- ZnAlBO4 (space group I-4): HSE mean atomic volume 10 Å³ per atom
- tetragonal ZnRbAs (space group P4/nmm): r2SCAN+rVV10 mean atomic volume 25 Å³ per atom
- cubic CuTe (space group F-43m): GGA-PBE mean atomic volume 26 Å³ per atom [expt.: CuTe (Pmmn): volume = 22.45 Å³/atom (diffraction)]
- YSeS (space group P4/nmm): r²SCAN mean atomic volume 21 Å³ per atom
- triclinic Zr3Sc2S7 (space group P-1): r²SCAN mean atomic volume 20 Å³ per atom
- Nb2NS2 (space group P-3m1): r2SCAN+rVV10 mean atomic volume 16 Å³ per atom
- SrCa7Pd2 (space group Fm-3m): r²SCAN mean atomic volume 37 Å³ per atom
- monoclinic SiICl (space group P2_1/m): r2SCAN+rVV10 mean atomic volume 32 Å³ per atom
- tetragonal ReTlO4 (space group I4_1/amd): r²SCAN mean atomic volume 21 Å³ per atom [expt.: ReTlO4 (P21/c): volume = 18.22 Å³/atom (diffraction)]
- cubic PtLiSb (space group F-43m): r2SCAN+rVV10 mean atomic volume 19 Å³ per atom
- orthorhombic AlAuTe2 (space group Ibam): r2SCAN+D4 mean atomic volume 30 Å³ per atom
- LiZrRhPt (space group F-43m): r²SCAN mean atomic volume 16 Å³ per atom
- YbAgSn (space group P-6m2): r²SCAN mean atomic volume 24 Å³ per atom [expt.: volume = 24.03 Å³/atom (diffraction)]
- rhombohedral MgKI3 (space group R-3c): r2SCAN+rVV10 mean atomic volume 37 Å³ per atom
- tetragonal RuW5Ta2 (space group P4/mmm): GGA-PBE mean atomic volume 16 Å³ per atom
- B20 NiSi (space group P213): r²SCAN mean atomic volume 11 Å³ per atom [expt.: NiSi (Pnma): volume = 12.09 Å³/atom (diffraction)]